Computed values

## cubic RbCdF$_3$ (space group Pm$\bar{3}$m), on the lattice of CsCdF3
PBEsol0 results
calculated energy band gap: 5.27 eV

## Si$_4$Ge$_3$C (space group P$\bar{4}$3m), +3% biaxial strain in the (001) plane
r2SCAN meta-GGA results
ρ: 3.801 g/cm3
mean distance to the closest neighbouring atom: 2.180 Å
minimum first-shell distance around C: 2.053 Å
maximum distance from C to its first-shell neighbors: 2.053 Å
ε$_{zz}$ (z normal to the (001) plane): -2.189 %

## Co-Ni-Al compound CoNi$_2$Al (space group R$\bar{3}$m)
EAM (force field) results
remark: doubtful: it relaxed to a cell whose proportions differ from the given one's by over 8%; without LO-TO splitting
highest phonon wavenumber at q = 0 (without LO–TO splitting): 310 cm-1

## zinc-blende ZnS (space group F-43m), +1.5% uniaxial strain along [111]
DFT (PBEsol) results
remark: without LO-TO splitting
highest phonon wavenumber at q = 0 (without LO–TO splitting): 278 cm-1
lab value: unstrained ZnS (F-43m): highest zone-centre phonon = 277 cm⁻¹ (Raman scattering at room temperature)

## rock-salt InN (space group Fm-3m)
DFT-LDA results
average volume per atom: 12.5 Å3/atom
lab value: InN (P63mc): volume = 15.39 Å³/atom (diffraction)

## SnCdTe2, sheet
DFT (PBEsol) results
remark: doubtful
E$_{vac}$ − E$_{CBM}$: 3.96 eV

## niobium telluride (Nb$_3$Te$_4$) (space group P6$_3$/m), +1.5% biaxial strain in the (0001) plane
DFT (PBE) results
average volume per atom: 26.7 Å3/atom
lab value: unstrained Nb3Te4 (P63/m): volume = 25.69 Å³/atom (diffraction)

## lead tin carbide (Pb$_3$SnC$_2$) (space group P$\bar{3}$m1)
PET-OMat-S (machine-learned potential) results
remark: doubtful: it relaxed to a cell whose proportions differ from the given one's by over 8%
average volume per atom: 25.3 Å3/atom

## ordered AlAs$_{0.5}$Sb$_{0.5}$ (space group Pmn2$_1$), -1.5% uniaxial strain along [010]
DFT (PBEsol) results
average volume per atom: 25.8 Å3/atom

## ScCuTe2 (space group P3m1), +1% uniaxial strain along [11-20]
DFT (PBE) results
calculated energy band gap: 0.20 eV

## In$_4$BrClI$_2$ (space group Cm), at 1.5 GPa
PET-OMat-S (machine-learned potential) results
average volume per atom: 33.0 Å3/atom

## ordered Ta$_{0.5}$Nb$_{0.5}$P (space group Imm2)
DFT (PBE) results
average volume per atom: 15.9 Å3/atom